With PBEsol0, we obtain for AlBNSb [P-6m2, no. 187] (remark: doubtful: the run may have ended in a false, metastable or unconverged electronic or spin state) a calculated band gap of 0.0 eV.
With HSE06@PBE, we obtain for Al2AsSbO8 [P222, no. 16] a calculated band gap of 4.2 eV.
With HSE06@PBE, we obtain for Cs2K3AgO2Te [P-4m2] a calculated band gap of 2.6 eV.
With PBEsol, we obtain for TaSiC2 [P6_3mc, no. 186] (+2.4% biaxial strain in the (0001) plane) a calculated band gap of 0.0 eV.
With PBEsol, we obtain for corundum-type In2O3 [R-3c] (at 2 GPa) a calculated band gap of 1.2 eV. Experimentally, In2O3 (corundum (α), R-3c) at ambient pressure has an optical gap of 3.7 eV.
Calculations on CdZnTi2O6 [R3, no. 146] (+0.5% biaxial strain in the (0001) plane) with PW91 yield a calculated band gap of 3.1 eV.
Calculations on Cu2GeSe3 [Cc, no. 9] with rev-vdW-DF2 yield a calculated band gap of 0.0 eV. When it is measured, the band gap is 0.81 eV (300 K, optical absorption edge).
With PBEsol+U+D3(BJ)-ATM, we obtain for HfTiO4 [P21/m] a calculated band gap of 3.2 eV. In the lab, HfTiO4 (orthorhombic, Pbcn) shows an optical gap of 3.42 eV (nanostructure, nanocrystalline sputtered film, allowed indirect transition, optical transmission).
With PBE, we obtain for a freestanding sheet of CrBr3 a calculated band gap of 1.5 eV.
With HSE03, we obtain for B2NAs [P-4m2, no. 115] a calculated band gap of 0.5 eV.
With r2SCAN+rVV10, we obtain for sylvite (KCl) a calculated band gap of 5.8 eV. In the lab, KCl (Fm-3m) shows a band gap of 8.7 eV.
Calculations on GeSiO4 [Cmmm, no. 65] (+1% uniaxial strain along [100]) with PBE yield a calculated band gap of 2.6 eV.
With PBEsol, we obtain for a sheet of PbO a calculated band gap of 2.5 eV.
Calculations on SnSiGe2O8 [P2/m] (+1.12% shear strain between [001] and [010]) with HSE06@PBE yield a calculated band gap of 3.2 eV.
With HSE06@PBE, we obtain for HfGeSi4N8 [Pm] a calculated band gap of 4.1 eV.
With PBEsol, we obtain for SnNF [F-43m, no. 216] a calculated band gap of 0.3 eV.